Computed values

formula; space group; system; method; remark; result; measured
antiperovskite Ba3SnO; Pm-3m; -; DFT (r2SCAN); -; net moment 0.00 μB/atom; -
CaOsBeH6; P3m1; wavelength: 1064; at 1064 nm, PBE carried to HSE06's gap by Miller's rule; -; "largest phase-matched effective d at 1064 nm 6.10 pm/V; phase-matched d²/n³ at 1064 nm 5.84 pm²/V²; powder's d at 1064 nm 5.12 pm/V; largest d for like polarisations at 1064 nm 7.17 pm/V"; -
rhombohedral AlGeSe; R-3m; -; DFT (r2SCAN); or more; hole mass in the heaviest direction 50 mₑ; -
rhombohedral arsenic telluride; -; -; optB86b-vdW; -; volume 28.1 Å³/atom; As2Te3 (C2/m): volume 28.35 Å³/atom (300 K, diffraction)
hexagonal LaCuCd; P-62m; (11-21) facet, another cut; DFT-PBEsol; -; surface energy 1.05 J/m2; -
trigonal InGeP; P3m1; -; DFT (r2SCAN); -; volume 24.8 Å³/atom; -
triclinic K2NbO3(OH); P1; -; hybrid DFT (HSE06); -; calculated band gap 3.79 eV; -
Rb2TlSn3F9; Amm2; -; DFT-PBEsol; -; net moment 0.00 μB/atom; -